Computed values

When In2O3 [Pbcn] is calculated with HSE06@PBE, the computed band-gap energy is 2.2 eV. In the lab, In2O3 (Ia-3) shows a band gap of 2.6 eV.
We ran LDA (VWN) on Pt10In2CSe [Pmmm] and found that its electronic DOS in a window of about ±0.4 eV centered on the Fermi energy is 0.408 states/eV per atom.
When Bi7Sb [R3m] (-2% uniaxial strain along [0001]) is calculated with DFT-r2SCAN, the E(ε) − E(0) is 1.106 meV atom⁻¹ and the axial stress under uniaxial loading (tensile positive) is -0.485 GPa.
We ran rev-vdW-DF2 on Hf5ZrN6 [P-6m2] (-3% biaxial strain in the (0001) plane) and found that its electronic DOS in a window of about ±0.4 eV centered on the Fermi energy is 0.282 states/eV per atom.
When Ti2Cl3I3 [Amm2] is calculated with rev-vdW-DF2, the formation energy per atom is -1.5 eV atom⁻¹.
We ran DFT-PBEsol on Cu3In2AlO6 [C2/m] and found that its Debye temperature from elastic constants is 401.8 K.
We ran DFT-PBEsol on α-Zr and found that its calculated density is 6.742 g/cm³, its average nearest-neighbour interatomic distance is 3.151 Å, its unit-cell edge length a is 3.184 Å, its lattice parameter c is 5.118 Å and its avg. NN distance at the Zr site (12 neighbors) is 3.168 Å. Experimentally, it has a density of 6.49 g/cm³ (hcp, 298 K) and a = 3.23, c = 5.14 Å (hcp, 298 K).
When Pt2Cu3Al5 [P4/mmm] (+0.75% biaxial strain in the (001) plane) is calculated with DFT-r2SCAN, the volume is 14 Å3/atom.
When Fe2Ni3 [R-3m] is calculated with MACE-MPA-0 (machine-learned potential), the lowest zone-center optical phonon frequency (negative if imaginary) is 77.92 1/cm.
We ran PBE+D3(BJ) on WZrS3Se [P3m1] (+2.4% biaxial strain in the (0001) plane, other dimensions held) and found that its E(ε) − E(0) is 15.32 meV atom⁻¹ and its mean in-plane normal stress in the tension-positive convention is 4.981 GPa.
We ran WC on willemite-II Si3N4 (at 4 GPa) (remark: without LO-TO splitting) and found that its highest phonon wavenumber at q = 0 (without LO–TO splitting) is 941 1/cm. When Si3N4 (P63/m) at ambient pressure is measured, the highest zone-centre phonon is 1047 cm⁻¹ (Raman).
We ran DFT (LDA) on B2 CoSi (+2.4% biaxial strain in the (111) plane) and found that its electronic DOS in a window of about ±0.2 eV centered on the Fermi energy is 0.872 states/eV per atom, its average electron speed at the Fermi level is 2.493 10⁵ m/s, its near-EF spin polarization is -54.43 %, its maximum local spin moment is 0.481 Bohr magnetons, its E(ε) − E(0) is 11.50 meV atom⁻¹ and its mean in-plane normal stress in the tension-positive convention is 7.464 GPa.
When SnSi5C2Ge4 [Pm] (-1.5% biaxial strain in the (001) plane) is calculated with DFT-PBEsol, the maximum distance from Si to its first-shell neighbors is 2.502 Å and the lattice strain Δd/d0 of the (001) planes is 1.134 %.
When CdCuS2 [P3m1] is calculated with AM05, the formation energy per atom is -0.2 eV atom⁻¹.
When beta-NaS (started as P63/mmc) is calculated with DFT-r2SCAN, the computed smallest direct gap is 1.592 eV.
We ran MACE-MPA-0 (machine-learned potential) on Sb2O3 [P42/mcm] and found that its volume is 15 Å3/atom. In experiments on Sb2O3 (Fd-3m), the volume is 17.17 Å³/atom (diffraction).
We ran DFT-r2SCAN on RbBe2BO3F2 [R32] (-3.6% biaxial strain in the (0001) plane) and found that its computed band-gap energy is 6.4 eV. When unstrained RbBe2BO3F2 (R32) is measured, the optical gap is 8.18 eV (UV absorption edge).
We ran DFT-PBE on TaSn2Se6 [P-3m1] (remark: doubtful: it includes the strain energy of another functional's geometry) and found that its formation energy per atom is -0.4 eV atom⁻¹.
When InGaO3 [R32] is calculated with DFT-HSE06, the computed band-gap energy is 3.3 eV. Measurements on InGaO3 (β-Ga2O3 type, C2/m) find a band gap of 3.3 eV (approximate).
When NbFeB [P-62m] is calculated with DFT-PBE (remark: doubtful), the magnetic moment per atom is 0.0 μB/atom.
When ordered GaAs0.75Sb0.25 [R3m] (-0.8% biaxial strain in the (0001) plane) is calculated with DFT-r2SCAN, the volume is 24 Å3/atom.
When InCrO3 [R3c] (-2% biaxial strain in the (11-20) plane) is calculated with DFT-PBE, the magnetic moment per atom is 0.6 μB/atom.
When alpha-BeCl2 [Ibam] is calculated with PBE+D3, the hole effective mass (harmonic mean over directions) is 3.106 m_0.
When HgIn [R-3m] (-2.25% biaxial strain in the (0001) plane, other dimensions held) is calculated with rSCAN, the computed band-gap energy is 0.0 eV. Experiment gives unstrained HgIn (R-3m) a band gap of 0 eV (a metal, no gap).